moissanite-6H (silicon carbide), +1.5% biaxial strain in the (0001) plane; SevenNet-l3i5 (machine-learned potential); V/N: 10.8 Å^3/atom [lab value: unstrained SiC (6-layer polytype, P63mc): volume 10.36 Å³/atom (diffraction)]
NaYPd10 in P6/mmm; GGA-PBEsol; V/N: 17.2 Å^3/atom
FeSb in P63/mmc, spins ferromagnetic; GGA-PBE; V/N: 17.5 Å^3/atom
HfTa3C4 in C2/m, -2% biaxial strain in the (100) plane; GGA-PBEsol; V/N: 10.9 Å^3/atom
yttrium tantalate in I-4m2; r2SCAN+rVV10; V/N: 14.7 Å^3/atom [lab value: YTaO4 (P2/c): volume 12.25 Å³/atom (diffraction)]
Ag3AsSe3 in R3c, +2.25% biaxial strain in the (0001) plane; GGA-PBEsol; V/N: 22.4 Å^3/atom [lab value: unstrained Ag3AsSe3 (R3c): volume 23.06 Å³/atom (diffraction)]
ordered Hf0.75Ti0.25N in Pmm2, -2.25% uniaxial strain along [001]; r²SCAN; V/N: 10.9 Å^3/atom
Fe7Co5Ni2 in P2/m, +2% uniaxial strain along [001]; EAM (force field); V/N: 11.4 Å^3/atom
ordered Zr0.5Ti0.5O2 in Pmn21, +2% biaxial strain in the (001) plane; rigid-ion Morse (force field); V/N: 19.4 Å^3/atom
Zr2NiAs2 in P63/mmc; GGA-PBE; V/N: 17.7 Å^3/atom
Li2AuGa in F-43m, at 15 GPa; MS2; V/N: 12.4 Å^3/atom [lab value: Li2AuGa (F-43m) at ambient pressure: volume 14.81 Å³/atom (diffraction)]
cesium hexachloromolybdate(IV) in Fm-3m; MACE-MPA-0 (machine-learned potential); V/N: 34.8 Å^3/atom [lab value: volume 29.58 Å³/atom (293 K, diffraction)]
Rb2SiF6 in Fm-3m; WC; V/N: 16.8 Å^3/atom
SrCaHf2O6 in P4/mmm; GGA-PBEsol; V/N: 13.6 Å^3/atom
HfSSe in C2/m; PBE+D3(BJ); V/N: 23.1 Å^3/atom
SrCdO2 in P4/mmm; PET-OMat-S (machine-learned potential); V/N: 15.7 Å^3/atom